* ZnPo in F-43m: r2SCAN+rVV10 lattice thermal conductivity along the most conductive direction at 300 K (BTE, r2SCAN) 10.98 W/(m·K)
* BaMg2Ga2N4 in P4/m, temperature: 300, grain: 20: r2SCAN lattice thermal conductivity along the most conductive direction at 300 K (BTE, r2SCAN) 12.32 W/(m·K), κ_L (avg., isotopically pure, 300 K, r2SCAN-BTE) 7.97 W/(m·K), r2SCAN BTE 4ph share of heat-carrying phonon scattering at T = 300 K 5.1 %, r2SCAN BTE mean free path Λ_50 at 50% thermal conductivity accumulation at 300 K 55.6 nm, κ_L along a at 300 K (BTE, r2SCAN) 5.57 W/(m·K), lattice thermal conductivity along the b axis at 300 K (BTE, r2SCAN) 5.57 W/(m·K)
* stannite Cu2ZnGeS4 in I-42m, temperature: 300: r2SCAN lattice thermal conductivity along the most conductive direction at 300 K (BTE, r2SCAN) 9.80 W/(m·K), κ_L (avg., isotopically pure, 300 K, r2SCAN-BTE) 9.59 W/(m·K), r2SCAN BTE 4ph share of heat-carrying phonon scattering at T = 300 K 14.7 %, r2SCAN BTE mean free path Λ_50 at 50% thermal conductivity accumulation at 300 K 167.9 nm, κ_L along a at 300 K (BTE, r2SCAN) 9.80 W/(m·K), lattice thermal conductivity along the b axis at 300 K (BTE, r2SCAN) 9.80 W/(m·K)
* Pb2PtO6 in Pnnm, no. 58: r2SCAN lattice thermal conductivity along the most conductive direction at 300 K (BTE, r2SCAN) 14.94 W/(m·K)
* TlLaS2 in R-3m, no. 166: r2SCAN+rVV10 lattice thermal conductivity along the most conductive direction at 300 K (BTE, r2SCAN) 2.05 W/(m·K)
* LiBaSb in P6_3/mmc, no. 194: r2SCAN+rVV10 lattice thermal conductivity along the most conductive direction at 300 K (BTE, r2SCAN) 3.89 W/(m·K)
* CdAlSbSe in I2_12_12_1, no. 24, temperature: 300: r2SCAN+rVV10 lattice thermal conductivity along the most conductive direction at 300 K (BTE, r2SCAN) 1.94 W/(m·K), κ_L (avg., isotopically pure, 300 K, r2SCAN-BTE) 1.74 W/(m·K), r2SCAN BTE 4ph share of heat-carrying phonon scattering at T = 300 K 26.3 %, r2SCAN BTE mean free path Λ_50 at 50% thermal conductivity accumulation at 300 K 98.8 nm, κ_L along a at 300 K (BTE, r2SCAN) 1.54 W/(m·K), lattice thermal conductivity along the b axis at 300 K (BTE, r2SCAN) 1.94 W/(m·K)
* Mg5VN5 in Pbcm, no. 57: r2SCAN lattice thermal conductivity along the most conductive direction at 300 K (BTE, r2SCAN) 5.82 W/(m·K)
* SrCa3Sn4O12 in Pm, no. 6: r2SCAN lattice thermal conductivity along the most conductive direction at 300 K (BTE, r2SCAN) 5.18 W/(m·K)
* K2Mg2O3 in P2_1/c, no. 14: r2SCAN lattice thermal conductivity along the most conductive direction at 300 K (BTE, r2SCAN) 6.40 W/(m·K)
* Ca3ZnO4 in P63mc: r2SCAN lattice thermal conductivity along the most conductive direction at 300 K (BTE, r2SCAN) 16.23 W/(m·K)
* perovskite YGaO3: r2SCAN lattice thermal conductivity along the most conductive direction at 300 K (BTE, r2SCAN) 7.44 W/(m·K)
* tantalum(V) oxide (Ta2O5) in Pmmn, no. 59: r2SCAN lattice thermal conductivity along the most conductive direction at 300 K (BTE, r2SCAN) 17.51 W/(m·K)
* Ho6WO12 in R-3, no. 148: r2SCAN lattice thermal conductivity along the most conductive direction at 300 K (BTE, r2SCAN) 4.90 W/(m·K)
* BaSrCaP2 in Cmc21: r2SCAN+rVV10 lattice thermal conductivity along the most conductive direction at 300 K (BTE, r2SCAN) 2.29 W/(m·K)
* Cu2MgSiSeS3 in Cm, no. 8: r2SCAN lattice thermal conductivity along the most conductive direction at 300 K (BTE, r2SCAN) 5.65 W/(m·K)
* Ba3In2O6 in I4/mmm: r2SCAN lattice thermal conductivity along the most conductive direction at 300 K (BTE, r2SCAN) 2.63 W/(m·K)
* ilmenite-type calcium tin oxide: r2SCAN+rVV10 lattice thermal conductivity along the most conductive direction at 300 K (BTE, r2SCAN) 14.62 W/(m·K)
* Mg2CdZnS4 in Pmn2_1, no. 31, temperature: 300: r2SCAN lattice thermal conductivity along the most conductive direction at 300 K (BTE, r2SCAN) 9.61 W/(m·K), κ_L (avg., isotopically pure, 300 K, r2SCAN-BTE) 8.29 W/(m·K), r2SCAN BTE 4ph share of heat-carrying phonon scattering at T = 300 K 9.3 %, r2SCAN BTE mean free path Λ_50 at 50% thermal conductivity accumulation at 300 K 176.8 nm, κ_L along a at 300 K (BTE, r2SCAN) 9.61 W/(m·K), lattice thermal conductivity along the b axis at 300 K (BTE, r2SCAN) 6.51 W/(m·K)
* Mg2SnGeP4 in I-4, no. 82: r2SCAN+rVV10 lattice thermal conductivity along the most conductive direction at 300 K (BTE, r2SCAN) 18.39 W/(m·K)
* layered alpha-lithium metaaluminate: r2SCAN lattice thermal conductivity along the most conductive direction at 300 K (BTE, r2SCAN) 30.41 W/(m·K)
* MgZn2Se3 in Cmc2_1, no. 36, temperature: 300: r2SCAN+rVV10 lattice thermal conductivity along the most conductive direction at 300 K (BTE, r2SCAN) 12.98 W/(m·K), κ_L (avg., isotopically pure, 300 K, r2SCAN-BTE) 12.26 W/(m·K), r2SCAN BTE 4ph share of heat-carrying phonon scattering at T = 300 K 15.7 %, r2SCAN BTE mean free path Λ_50 at 50% thermal conductivity accumulation at 300 K 163.8 nm, κ_L along a at 300 K (BTE, r2SCAN) 10.89 W/(m·K), lattice thermal conductivity along the b axis at 300 K (BTE, r2SCAN) 11.53 W/(m·K); vs measured: MgZn2Se3 (alloy, P63mc): thermal conductivity 2.287 W/(m K) (295 K, photopyroelectric calorimetry)
* YIn3N4 in Cm, no. 8: r2SCAN lattice thermal conductivity along the most conductive direction at 300 K (BTE, r2SCAN) 54.56 W/(m·K)
* KYTe2 in R-3m, no. 166: r2SCAN lattice thermal conductivity along the most conductive direction at 300 K (BTE, r2SCAN) 3.82 W/(m·K)
* Sr6CdHf(BO3)6 in R-3, no. 148: r2SCAN lattice thermal conductivity along the most conductive direction at 300 K (BTE, r2SCAN) 1.79 W/(m·K)
* Cu2ZnSiTe2Se2 in C2, no. 5, temperature: 300: r2SCAN lattice thermal conductivity along the most conductive direction at 300 K (BTE, r2SCAN) 4.23 W/(m·K), κ_L (avg., isotopically pure, 300 K, r2SCAN-BTE) 3.81 W/(m·K), r2SCAN BTE 4ph share of heat-carrying phonon scattering at T = 300 K 13.1 %, r2SCAN BTE mean free path Λ_50 at 50% thermal conductivity accumulation at 300 K 98.6 nm, κ_L along a at 300 K (BTE, r2SCAN) 3.89 W/(m·K), lattice thermal conductivity along the b axis at 300 K (BTE, r2SCAN) 3.79 W/(m·K)
* Cd4ZnTe5 in R3m, no. 160: r2SCAN lattice thermal conductivity along the most conductive direction at 300 K (BTE, r2SCAN) 3.96 W/(m·K)
* CdInPS in Pmn2_1, no. 31, temperature: 300: r2SCAN lattice thermal conductivity along the most conductive direction at 300 K (BTE, r2SCAN) 16.42 W/(m·K), κ_L (avg., isotopically pure, 300 K, r2SCAN-BTE) 14.95 W/(m·K), r2SCAN BTE 4ph share of heat-carrying phonon scattering at T = 300 K 24.3 %, r2SCAN BTE mean free path Λ_50 at 50% thermal conductivity accumulation at 300 K 209.8 nm, κ_L along a at 300 K (BTE, r2SCAN) 16.42 W/(m·K), lattice thermal conductivity along the b axis at 300 K (BTE, r2SCAN) 12.94 W/(m·K)
* Al2Ge2O7 in C2/c, no. 15: r2SCAN lattice thermal conductivity along the most conductive direction at 300 K (BTE, r2SCAN) 12.50 W/(m·K)
* cristobalite-like germanium diselenide in I-42d, no. 122: r2SCAN+rVV10 lattice thermal conductivity along the most conductive direction at 300 K (BTE, r2SCAN) 4.75 W/(m·K)
* Mg2SnGeN4 in Pc, no. 7, temperature: 300: r2SCAN lattice thermal conductivity along the most conductive direction at 300 K (BTE, r2SCAN) 48.03 W/(m·K), κ_L (avg., isotopically pure, 300 K, r2SCAN-BTE) 48.57 W/(m·K), r2SCAN BTE 4ph share of heat-carrying phonon scattering at T = 300 K 2.0 %, r2SCAN BTE mean free path Λ_50 at 50% thermal conductivity accumulation at 300 K 402.2 nm, κ_L along a at 300 K (BTE, r2SCAN) 42.00 W/(m·K), lattice thermal conductivity along the b axis at 300 K (BTE, r2SCAN) 45.18 W/(m·K)
* HgZn2Te3 in Imm2, no. 44, temperature: 300: r2SCAN lattice thermal conductivity along the most conductive direction at 300 K (BTE, r2SCAN) 2.78 W/(m·K), κ_L (avg., isotopically pure, 300 K, r2SCAN-BTE) 2.31 W/(m·K), r2SCAN BTE 4ph share of heat-carrying phonon scattering at T = 300 K 24.9 %, r2SCAN BTE mean free path Λ_50 at 50% thermal conductivity accumulation at 300 K 96.7 nm, κ_L along a at 300 K (BTE, r2SCAN) 2.78 W/(m·K), lattice thermal conductivity along the b axis at 300 K (BTE, r2SCAN) 2.00 W/(m·K)